CsTaO3 [Fd-3m, No. 227] by r2SCAN+rVV10 → magnetic moment per atom 0.0 μ_B/atom
Na3Sr2Ca2In3O10 [C2/m, No. 12] by HSE06 → calculated lowest direct bandgap 4.12 eV, calculated band-gap energy (incl. SOC) 4.07 eV
VWNiPt3 [Pmmn], neutral Ni vacancy, Ni-rich by r2SCAN → E_f 2.2 eV
Cs2Ca6Au2PbSb3 [P4mm, No. 99] by r2SCAN+rVV10 → degree of elongation of the equilibrium particle shape 1, flatness of the Wulff construction 2.9, percentage area of the main crystallographic form in the equilibrium habit 60 %, weighted surface energy of the Wulff shape 0.35 J/m2, nanoparticle formation energy (size 5 nm) -0.748 eV atom⁻¹, particle sphericity from the Wulff construction 0.75
zeta-Nb2O5 by HSE06 → calculated lowest direct bandgap 4.16 eV; vs expt.: Nb2O5 (orthorhombic, Pbam): band gap 3.5 eV
Bi3Ga4S4 [P312] by rev-vdW-DF2 → V/N 28 Å³ per atom
TmAgS2 [I41md, No. 109] by r2SCAN → mass density 6.66 g/cc, energy relative to the most stable decomposition products 18 meV atom⁻¹
Fe2SiO4 olivine by HSE06 → V/N 11 Å³ per atom; vs expt.: volume 10.97 Å³/atom (293 K, diffraction)
Ca12Be17O29 [F-43m, No. 216] by r2SCAN → magnetic moment per atom 0.0 μ_B/atom
KSn2I4Br [P21/c] by DD-RSH-CAM with spin-orbit coupling → calculated DD-RSH-CAM minimum direct gap minus fundamental gap 0.14 eV
Ho3Th2Pa3O16 [Im-3m] by HSE06 (remark: 4f moments left out) → magnetic moment per atom 0.0 μ_B/atom
Y2Hf3Ge4 [Pnma, No. 62] by r2SCAN → mass density 9.03 g/cc, energy relative to the most stable decomposition products 8 meV atom⁻¹, E_coh 5.65 eV atom⁻¹, DOS at the Fermi level 0.56 per eV per atom
Fe17V2O4(PO4)11 [P1, No. 1] by r2SCAN+U → calculated band-gap energy 1.1 eV
Tb6YTe8 [Fm-3m, No. 225], interstitial H (H_i) by r2SCAN+rVV10 (remark: in a cell of 15 atoms) → Eb of one added H atom 0.01 eV, V(host + one H atom) − V(host) 3.5 Å3
HfRe [Pm-3m, No. 221] by PBEsol → G-modulus 89 GPa, Young's modulus 236 GPa
NaGdGe38Se8S32 [P-1, No. 2] by r2SCAN → V/N 22 Å³ per atom
Na18MnV5Cl36 [P-1] by HSE06 → mass density 2.39 g/cc, energy relative to the most stable decomposition products 25 meV atom⁻¹
Ta5SbSe3 [Cm] by r2SCAN+rVV10 → ΔHf -0.5 eV atom⁻¹
Sr2Bi3FeO12 [C2/m, No. 12], element: O, face: (0 0 1) by r2SCAN → formation energy of a surface O vacancy 0.22 eV
ZrRuIrGa [Pmmm, No. 47] by HSEsol → calculated band-gap energy 0.0 eV
Lu2ZrN3 [P63/mmc], dilute O solute by r2SCAN → enthalpy of solution of O substituting for N -6.63 eV, solution energy of O on the N site at saturation -0.54 eV, volume change per O atom substituting for N -0.9 Å3
Sr2SnSe3 [P-3m1], (0001) surface by r2SCAN → ionization energy 5.3 eV
Y3GaC [Pnma, No. 62] by r2SCAN → mass density 5.09 g/cc, E_coh 5.18 eV atom⁻¹, DOS at the Fermi level 0.06 per eV per atom
Zn12TlSn12As6P17 [P1] by r2SCANh → mass density 4.98 g/cc